tetragonal copper beryllium hafnium telluride Cu₂BeHfTe₄ [P4̄2m]
functional: r²SCAN
remark: without LO-TO splitting
top zone-centre optical mode: 409 cm⁻¹

anatase-type SnO₂
functional: r²SCAN+rVV10
remark: without LO-TO splitting
top zone-centre optical mode: 756 cm⁻¹
experiment: SnO2 (rutile, P42/mnm): highest zone-centre phonon 779.2 cm⁻¹ (powder, Raman)

LiAl(CN2)2 [C2/c]
functional: r²SCAN
remark: without LO-TO splitting
top zone-centre optical mode: 2175 cm⁻¹

cubic Hg₃Se₂Cl₂ [I2₁3]
functional: r²SCAN
remark: without LO-TO splitting
top zone-centre optical mode: 220 cm⁻¹

tetragonal Pb₂IF₃ [P4/nmm]
functional: r²SCAN+rVV10
remark: without LO-TO splitting
top zone-centre optical mode: 335 cm⁻¹

monoclinic KBr₂Cl [C2/m]
functional: r²SCAN+rVV10
remark: without LO-TO splitting
top zone-centre optical mode: 246 cm⁻¹

orthorhombic sodium lithium palladium selenide NaLiPdSe₂ [Cmc2₁]
functional: r²SCAN
remark: without LO-TO splitting
top zone-centre optical mode: 365 cm⁻¹

h-BN [P63/mmc]
functional: r²SCAN+D4
remark: without LO-TO splitting
top zone-centre optical mode: 1374 cm⁻¹
experiment: highest zone-centre phonon 1370 cm⁻¹ (hexagonal, Lorentz oscillator parameters from literature infrared data)

orthorhombic sodium thallium platinum sulfide NaTlPtS₂ [Cmc2₁]
functional: GGA-PBE
remark: without LO-TO splitting
top zone-centre optical mode: 326 cm⁻¹

K2AuBi [Cmcm]
functional: r²SCAN+rVV10
remark: without LO-TO splitting
top zone-centre optical mode: 156 cm⁻¹

tetragonal Tl₂I₃Br [I4mm]
functional: r²SCAN+rVV10
remark: without LO-TO splitting
top zone-centre optical mode: 169 cm⁻¹

tetragonal cesium niobium oxide Cs₃NbO₄ [I4̄2m]
functional: r²SCAN
remark: without LO-TO splitting
top zone-centre optical mode: 806 cm⁻¹

gamma-LiBO₂
functional: r²SCAN
remark: without LO-TO splitting
top zone-centre optical mode: 967 cm⁻¹

pyrite-type RuS₂ [Pa3̄]
functional: r²SCAN
remark: without LO-TO splitting
top zone-centre optical mode: 430 cm⁻¹

rh-In₂O₃
functional: r²SCAN
remark: without LO-TO splitting
top zone-centre optical mode: 611 cm⁻¹
experiment: highest zone-centre phonon 590 cm⁻¹ (the highest Raman-active mode, of Eg symmetry, at room temperature, by Raman scattering, on a powder)

tetragonal barium aluminum oxide BaAl₂O₄ [I4̄]
functional: r²SCAN
remark: without LO-TO splitting
top zone-centre optical mode: 872 cm⁻¹